{"compound": "tetragonal CsZn4Bi3", "space_group": "No. 123", "method": "PET-OMat-S (machine-learned potential)", "cell volume per atom [Å3/atom]": 31.8}
{"compound": "α-PbO2-type GeO2", "space_group": "Pbcn", "method": "vdW-DF-cx", "calculated band-gap energy [eV]": 1.70, "experiment": "GeO2 (rutile, P42/mnm): band gap = 4.68 eV (10 K, optical absorption)"}
{"compound": "hexagonal CsTiI3", "space_group": "No. 194", "method": "MS-PBEl", "DOS near E_F (about ±0.2 eV) [states/eV per atom]": 0.742, "degree of spin polarisation around E_F [%]": 100, "maximum atom-resolved spin moment [Bohr magnetons]": 1.552}
{"compound": "InB3N2P2", "space_group": "Pmm2", "system": "+1.5% biaxial strain in the (010) plane", "method": "rev-vdW-DF2", "cell volume per atom [Å3/atom]": 14.5}
{"compound": "tetragonal La2YO2", "space_group": "No. 139", "system": "uniaxial [100] strain of +1.2%", "method": "PET-MAD-S 1.6 (machine-learned potential)", "cell volume per atom [Å3/atom]": 28.3}
{"compound": "orthorhombic silicon monotelluride", "space_group": "No. 36", "system": "under uniaxial strain of +1.5% in the [001] direction, other dimensions fixed", "method": "r2SCAN+rVV10", "strain energy per atom [meV/atom]": 1.954, "uniaxial stress (tension positive) [GPa]": 1.448}
{"compound": "L12 Pt3Ag", "space_group": "Pm-3m", "system": "+1% uniaxial strain along [110]", "method": "WC", "average Fermi velocity [10⁵ m/s]": 4.161}
{"compound": "cubic LiPt3", "space_group": "No. 221", "method": "PET-OMat-S (machine-learned potential)", "longitudinal wave speed c_L in a polycrystal [km s⁻¹]": 4.125, "polycrystalline shear wave velocity [km s⁻¹]": 2.073, "elastic-constant Debye temperature T_D [K]": 283.6}